| crystal | symmetry | system | theory | average volume per atom [A^3/atom] | experiment |
|---|---|---|---|---|---|
| MgZnSSe | Pmm2 | +0.8% biaxial strain in the (010) plane | DFT (PBEsol) | 22.6 | - |
| GaBPSb | P3m1 | - | DFT (PBEsol) | 19.0 | - |
| Be2TeSe | P-4m2 | - | GFN1-xTB (tight binding) | 19.3 | - |
| InPS4 | I-4 | - | PET-MAD-S 1.6 (machine-learned potential) | 25.2 | volume = 23.87 Å³/atom (diffraction) |